Computed values

HSE06+D3 predicts that Pd2TeS6 (P-1) has a theoretical least direct gap of 1.38 eV, a density of 5.04 g/cm³ and an energy above competing phases of 105 meV/atom. r²SCAN+rVV10 predicts that MoLiCl4 (P2/c) has a density of 3.09 g/cm³ and a cohesive energy of 3.68 eV/atom. r²SCAN predicts that Sn2PtMn5 (P4/mmm) has a theoretical band gap of 0.00 eV. r²SCAN gives Na2CrO3 (Fddd) a density of 3.93 g/cm³, an energy above competing phases of 70 meV/atom and a cohesive energy of 4.38 eV/atom. r²SCAN gives ReCl6 (Fm-3m) a density of 2.94 g/cm³, an energy above competing phases of 38 meV/atom, a cohesive energy of 2.89 eV/atom and a states at Fermi level of 0.82 per eV per atom. PBE predicts that Pb2SbF7 (Cmcm) has a volume of 17.2 Å³/atom. r²SCAN predicts that KTaB2O6 (R-3) has a net magnetic moment of 0.00 μB/atom. r²SCAN gives OsCl5 (C2/m) a net magnetic moment of 0.00 μB/atom. r²SCAN+U gives InNiNaF6 (P4_2nm) a density of 4.43 g/cm³ and an energy above competing phases of 4 meV/atom. r²SCAN+rVV10 gives Na2AgCl3 (P-3m1) a density of 3.38 g/cm³, an energy above competing phases of 5 meV/atom and a cohesive energy of 3.21 eV/atom. r²SCANh gives MnKO2 (P2_1/m) a net magnetic moment of 0.00 μB/atom. r²SCAN+U predicts that AgMoF8 (P4/n) has a volume of 21.7 Å³/atom. r²SCAN gives ZrTlSe2 (P6_3/mmc) a net magnetic moment of 0.23 μB/atom. r²SCAN gives Hg2Ag2Mn (C2/m) a volume of 19.7 Å³/atom. r²SCAN predicts that Mn2GeAs3 (Cc) has a volume of 23.7 Å³/atom. r²SCAN+U predicts that CoSmO3 (Pnma) has a formation energy of -2.55 eV/atom. In the lab, Cu2Se (phase not stated) shows a band gap of 1.4 eV (300 K, indirect). r²SCAN+rVV10 gives Cu2Se (R-3m) a theoretical band gap of 0.07 eV. r²SCAN+U predicts that NiTeO3 (Pnma) has a density of 6.63 g/cm³. G0W0 from r²SCAN predicts that PdK2I6 (I4/m) (start: r²SCAN) has a least direct gap by G0W0 from r2SCAN of 1.24 eV and an excess of the least direct gap over the band gap by G0W0 from r2SCAN of 0.07 eV. r²SCAN+U predicts that FeAgOF2 (P6_3/mmc) has a largest atomic moment of 3.85 μB, a magnetisation of 0.00 T and a lead of parallel spins over the best other order of -189 meV per magnetic atom. PBE gives LaGa3 (P63/mmc) a theoretical band gap of 0.00 eV. r²SCAN gives FeMnS2 (Pmc2_1) a largest atomic moment of 4.09 μB, a magnetisation of 0.14 T and a lead of parallel spins over the best other order of -270 meV per magnetic atom. r²SCAN predicts that U2RuGa8 (P4/mmm) has a formation energy of -0.43 eV/atom. Experiment gives PdSeS (alloy, Pbca) a band gap of 0.65 eV. HSE06 predicts that PdSeS (P21/c) has a theoretical band gap of 0.82 eV.